Simulation summary

1. Fe2VO5 in Cmcm, orthorhombic: PBE+U lattice constant a 3.818 angstrom, lattice parameter b 9.967 angstrom, unit-cell edge length c 9.822 angstrom
2. HfGeTi2O8 in Pmm2, orthorhombic, (001) in-plane biaxial strain of -1%: r2SCAN+rVV10 lattice constant a 3.065 angstrom, lattice parameter b 3.646 angstrom, ρ 6.064 g/cm³, mean distance to the closest neighbouring atom 1.878 angstrom, shortest bond length from Ti to its first coordination sphere 1.820 angstrom, longest Ti bond length in the first coordination shell 1.943 angstrom
3. Hf2Ti3CN4 in C2/m, monoclinic, (100) in-plane biaxial strain of +2%: DFT-LDA lattice constant a 9.696 angstrom, lattice parameter b 4.408 angstrom, unit-cell edge length c 6.969 angstrom, ρ 9.027 g/cm³, mean distance to the closest neighbouring atom 2.134 angstrom, shortest bond length from N to its first coordination sphere 2.089 angstrom
4. thenardite (disodium sulfate), (001) in-plane biaxial strain of -1.5%: r2SCAN meta-GGA lattice constant a 5.749 angstrom, lattice parameter b 9.545 angstrom, unit-cell edge length c 12.29 angstrom, ρ 2.797 g/cm³, mean distance to the closest neighbouring atom 1.720 angstrom, shortest bond length from Na to its first coordination sphere 2.323 angstrom [measured: Na2SO4 (Fddd): a = 5.868, b = 9.829, c = 12.302 Å (diffraction, on the paper's own axes); unstrained Na2SO4 (thenardite, Fddd): density = 2.68 g/cm³]
5. AlMoRuAu in F-43m, cubic, 2 GPa: DFT (PBE) lattice constant a 6.279 angstrom, ρ 11.30 g/cm³, mean distance to the closest neighbouring atom 2.719 angstrom, average Al-site bond length (8 nearest neighbors) 2.719 angstrom
6. CdGeI6, 2D sheet: DFT (PBEsol) lattice constant a 7.104 angstrom, mean distance to the closest neighbouring atom 2.778 angstrom, vertical height h between the lowest and highest atoms 3.273 angstrom
7. hexagonal close-packed elemental rhodium, 4.5 GPa: r2SCAN meta-GGA lattice constant a 2.692 angstrom, unit-cell edge length c 4.333 angstrom, ρ 12.56 g/cm³, mean distance to the closest neighbouring atom 2.667 angstrom, shortest bond length from Rh to its first coordination sphere 2.667 angstrom, longest Rh bond length in the first coordination shell 2.692 angstrom [measured: Rh (Fm-3m) at ambient pressure: density = 12.44 g/cm³ (at STP)]
8. Hf5CN4 in R-3m, rhombohedral: DFT-LDA lattice constant a 3.179 angstrom, unit-cell edge length c 38.78 angstrom, ρ 14.10 g/cm³, mean distance to the closest neighbouring atom 2.236 angstrom, shortest bond length from C to its first coordination sphere 2.243 angstrom, longest C bond length in the first coordination shell 2.243 angstrom